First-principles data

| Crystal | Symmetry | System | Theory | Remark | Result | observed |
|---|---|---|---|---|---|---|
| CsAlSeS | Ama2, No. 40 | +1% [001] uniaxial strain | MS2 | - | strain energy E_s 0.007 meV per atom; σ (uniaxial, tension positive) 0.107 GPa | - |
| Cs2LiInI4 | P2/m, No. 10 | - | r2SCAN meta-GGA | without LO-TO splitting | highest optical phonon frequency at Γ 135 cm⁻¹ | - |
| Cd3MgS3Se | R3m | - | PET-OMat-S (machine-learned potential) | - | volume 26.3 Å3/atom | - |
| ScTe | P63/mmc, No. 194 | - | r2SCAN meta-GGA | - | a 4.131 angstrom; cell parameter along the c axis 13.75 angstrom; theoretical density 5.640 g/cm3; ⟨d_NN⟩ 2.919 angstrom; minimum first-shell coordination distance d_min of Te 2.898 angstrom; maximum distance from Te to its first-shell neighbors 2.983 angstrom | a = 4.097, c = 13.602 Å (293 K, diffraction); ScTe (hexagonal, P63/mmc): density = 5.65 g/cm³ (298 K) |